NaInS₂ (R3̄m) by r²SCAN (remark: without LO-TO splitting) -> ω_max(Γ) 292 cm^-1; vs expt.: NaInS2 (rhombohedral layered, R-3m): highest zone-centre phonon 293 cm⁻¹ (film, 300 K, Raman)
GaAlF₆ (R3̄) by r²SCAN -> electronic contribution to the dielectric constant 2.10
KTaN₂ (R3̄m) by r2SCAN+rVV10 -> volume per atom 13.5 Å^3/atom
BaAg₂SnGe (I4mm) by LDA -> net spin moment 0.00 μB/atom
ZrGe₂O₆ (P3̄1m) by r²SCAN -> electronic contribution to the dielectric constant 4.28, lowest optical phonon frequency 182 cm^-1, top of the phonon spectrum at Γ with the LO–TO correction applied 776 cm^-1, greatest of the three principal refractive indices 2.07, largest principal value of Z*(Zr) 6.37 e
BSeBr (Pnma) by r2SCAN+D4 -> density 3.68 g/cm3, energy relative to competing phases 52 meV atom⁻¹
Mg3Co2Ge3 (Cmcm) by r²SCAN -> E_form -0.18 eV per atom
Y₃H₄Cl₂ (P3̄m1), wavelength: 633, thickness: 10 by GGA-PBE -> minimum plasma energy over polarizations 0.13 eV, power reflection coefficient at 633 nm 39 %, −ε1/ε2 at 633 nm 0.06, L* value 64, CIE a* 4, colour coordinate b* 5
LuYBi₂ (R3̄m) by phonons alone in PBEsol, at 300 K -> electron mean free path λ (300 K) 27.6 nm
AlSnO(BO3) (Pnma) by r2SCAN+rVV10 -> density 4.56 g/cm3, energy relative to competing phases 38 meV atom⁻¹, cohesive energy of the solid 6.11 eV per atom
TiTaS₄ (P2/m) by r²SCAN -> volume per atom 20.3 Å^3/atom
Rb₂GaF₇ (P4/mmm) by HSE -> electronic contribution to the dielectric constant 2.05, wavenumber of the lowest optical phonon at the Γ point 27 cm^-1, top of the phonon spectrum at Γ with the LO–TO correction applied 645 cm^-1
LiGeF₃ (P6₃mc) by GGA-PBE -> volume per atom 14.2 Å^3/atom
KScO2 (R-3m) by r²SCAN -> largest eigenvalue of κ_lat (r2SCAN, phonon BTE, T = 300 K) 11.33 W/mK, thermal-conductivity-weighted median phonon mean free path at 300 K from r2SCAN BTE calculations 15.9 nm, directionally averaged lattice thermal conductivity κl at 300 K for a monoisotopic composition (Peierls–Boltzmann equation, r2SCAN) 10.02 W/mK, fractional four-phonon contribution to the inverse lifetime of heat-carrying phonons at 300 K from Boltzmann transport theory at the r2SCAN level 7 %
BaCoP₂ (Cmcm) by r²SCAN -> density 4.85 g/cm3, energy relative to competing phases 97 meV atom⁻¹, cohesive energy of the solid 4.21 eV per atom, N(EF) 0.06 per eV per atom
Li₄MgGa (P6/mmm) by r²SCAN -> principal plasma energy ratio ħω_p,mid/ħω_p,max 1, imaginary part of the interband dielectric function averaged over 800–2500 nm 26.5, average C_abs/V of a small sphere in water (λ = 700–1350 nm) 4.0 μm² per μm³, average C_abs/V of a small sphere in water (λ = 400–700 nm) 33.7 μm² per μm³